- Ba2CaGaTe4I in Cmc21, orthorhombic: DFT (r2SCAN) volume 37.1 Å³ per atom
- Nb3Ge2 in P4/mbm: DFT (r2SCAN) volume 16.7 Å³ per atom
- Mo3PoTe5 in P3, trigonal, no spin: r²SCAN+D4 volume 26.8 Å³ per atom
- U2CoNiSn2 in P-4m2: DFT-PBE volume 21.5 Å³ per atom
- intermetallic Yb3YMg3Al in R-3m, rhombohedral: DFT (r2SCAN) volume 26.9 Å³ per atom
- Heusler ScNi2Al: DFT-PBE volume 13.9 Å³ per atom
- potassium manganese molybdenum fluoride KMnMoF6 in F-43m, cubic: DFT (r2SCAN) volume 15.8 Å³ per atom
- intermetallic La3Mg in Fm-3m, cubic: DFT-PBE volume 34.1 Å³ per atom
- Be3Sc2O3(BO3)2 in R3, rhombohedral: DFT (r2SCAN) volume 9.2 Å³ per atom
- scandium zirconium beryllium phosphide Sc3Zr3BeP2 in P-62m, hexagonal: DFT (r2SCAN) volume 18.9 Å³ per atom
- BaV2OF6 in Cc, monoclinic: DFT (r2SCAN) volume 13.1 Å³ per atom
- Heusler Pd2ZrAl: DFT (r2SCAN) volume 16.6 Å³ per atom
- MgSnN2 in I-42d: DFT (r2SCAN) volume 13.9 Å³ per atom
- tantalum niobium nitride TaNbN3 in Pnma, orthorhombic: DFT (r2SCAN) volume 10.0 Å³ per atom
- KCu4MgV3O13 in P21/m: DFT (r2SCAN) volume 12.0 Å³ per atom [experiment: volume 12.12 Å³/atom (diffraction)]
- EuSb2TeO8 in C2, monoclinic: DFT (r2SCAN) volume 12.9 Å³ per atom